Calculated properties

## RbAgF5 (P21)
r2SCAN results
volumetric mass density: 4.23 g/cm³
energy relative to competing phases: 23 meV/atom
atomisation energy per atom: 2.80 eV per atom

## VRhO₄ (#113)
r²SCAN+rVV10 results
volumetric mass density: 6.03 g/cm³
energy relative to competing phases: -34 meV/atom
atomisation energy per atom: 5.58 eV per atom

## xenotime-type LuPO₄
PBE0 results
cell volume per atom: 11.6 Å³ per atom
measured: volume = 11.40 Å³/atom (diffraction)

## PdK₂I₄ (#123)
r²SCAN+rVV10 results
volumetric mass density: 4.05 g/cm³
energy relative to competing phases: 34 meV/atom
atomisation energy per atom: 2.78 eV per atom